Calculated properties

## NaLaTi2O6 (Amm2), +2.4% biaxial strain in the (010) plane
GGA-PBEsol results
remark: doubtful
directional harmonic mean hole mass ⟨1/m_h*⟩⁻¹: 1.299 m_e

## HS (P41212)
LDA results
E_form: -0.21 eV/atom

## monoclinic antimony telluride (Sb₂Te₃) (C2/m, No. 12)
r2SCAN+D3(BJ) results
unit cell dimension a: 15.44 Å
b lattice parameter: 4.243 Å
lattice constant c: 10.20 Å
density: 6.258 g/cm^3
average distance from each atom to its closest neighbor: 2.846 Å
conventional-cell β: 95.55 deg
measured: Sb2Te3 (R-3m): density 6.5 g/cm³ (300 K)

## Sn2CGe (P3m1), -1% uniaxial strain along [0001]
PET-OMat-S (machine-learned potential) results
atomic volume: 22.7 A^3/atom

## monoclinic PtCoSi₂ (P2₁, No. 4)
MACE-MPA-0 (machine-learned potential) results
remark: without LO-TO splitting
highest optical phonon frequency at Γ: 341 cm^-1

## trigonal Zn₂SSe (P3m1, No. 156), +3% isotropic strain within the (0001) plane
PBEsol+D3(BJ)+SOC results
theoretical band gap: 1.24 eV

## Hf2GeO6 (Immm)
GGA-PBE results
remark: doubtful
directional harmonic mean hole mass ⟨1/m_h*⟩⁻¹: 1.027 m_e

## B1 barium oxide
GW (G0W0 from PBE) results
theoretical lowest direct band-gap energy E_dir: 3.086 eV
measured: smallest direct gap 3.98 eV (NaCl type, single crystal, 2 K, direct gap at X point)

## PtTi2 (Immm)
GGA-PBEsol results
atomic volume: 16.1 A^3/atom

## monoclinic In₂Ni₃Au₂ (Cm, No. 8)
GGA-PBE results
atomic volume: 16.9 A^3/atom

## tetragonal Cu₂Co₄Ho₂P₅ (I4/mmm, No. 139)
GGA-PBE results
unit cell dimension a: 3.739 Å
lattice constant c: 25.88 Å

## monoclinic Sn₂GeSi₅ (Cm, No. 8), uniaxial strain ε = -1% along [100]
GGA-PBEsol results
unit cell dimension a: 14.88 Å
b lattice parameter: 4.051 Å
lattice constant c: 6.965 Å
density: 3.986 g/cm^3
average distance from each atom to its closest neighbor: 2.430 Å
shortest center-to-vertex distance in the Si coordination polyhedron: 2.364 Å

## beta-tungsten diphosphide, +1.2% isotropic strain within the (001) plane
PET-MAD-S 1.6 (machine-learned potential) results
atomic volume: 15.1 A^3/atom
measured: unstrained WP2 (Cmc21): volume 14.64 Å³/atom (diffraction)

## In4GaP3As2 (R3m)
GFN1-xTB (tight binding) results
remark: without LO-TO splitting
highest optical phonon frequency at Γ: 360 cm^-1

## Nb3WPt4Si4 (Pm)
GGA-PBEsol results
average of the 4 shortest interatomic distances from the Pt site: 2.424 Å

## monoclinic BiSb₃Se₄Te₂ (Pm, No. 6), -1.5% isotropic strain within the (001) plane
PBE+D3(BJ) results
theoretical lowest direct band-gap energy E_dir: 0.296 eV